Calculated properties

Ba7GaBi2O2 in I4/mmm, #139 / DFT (PBEsol) / V/N: 34.0 Å3/atom
Mn3Cu4Ge2 in P-62m, #189 / r2SCAN meta-GGA / V/N: 13.3 Å3/atom
SrCd2 in Imma, #74 / DFT (PBEsol) / V/N: 27.8 Å3/atom [measured: volume = 28.46 Å³/atom (diffraction)]
Sr2NbSbO7 in Cm, #8 / DFT (PBEsol) / V/N: 13.9 Å3/atom
BN in Fmm2, #42 / rev-vdW-DF2 / V/N: 8.9 Å3/atom [measured: BN (F-43m): volume = 5.91 Å³/atom (diffraction)]
AgZnGaS3 in P1, #1 / DFT-LDA / V/N: 19.8 Å3/atom
Fr2ScAgCl6 in Fm-3m, #225 / TPSS / V/N: 29.8 Å3/atom
In4Al2B2SbAs7 in Cm, #8 / MACE-MPA-0 (machine-learned potential) / V/N: 24.6 Å3/atom
BaAs2P in C2/m, #12 / HSE06 hybrid DFT / V/N: 27.0 Å3/atom
Si2PN in P2/m, #10 / DFT (PBEsol) / V/N: 16.3 Å3/atom
V2WMo2 in R-3m, #166 / r2SCAN meta-GGA / V/N: 14.7 Å3/atom
Ge2BiSb3Te8 in Pm / rev-vdW-DF2 / V/N: 31.5 Å3/atom
MnCo2In in Fm-3m, #225 / DFT-LDA / V/N: 12.3 Å3/atom
In3CuAl3Ge2 in P-62m / PET-OMat-S (machine-learned potential) / V/N: 19.9 Å3/atom
C7NH3S in P1, #1 / rVV10 (remark: doubtful: this method may have relaxed the cell to another structure than the given one) / V/N: 11.0 Å3/atom [measured: volume = 10.49 Å³/atom (diffraction)]
KTl2Br3 in Immm, #71 / HSE06 hybrid DFT / V/N: 38.1 Å3/atom